r2SCAN predicts that NiGe (P-62m) has a volume of 13.9 Å³ per atom. In experiments on NiGe (Pnma), the volume is 13.40 Å³/atom (diffraction).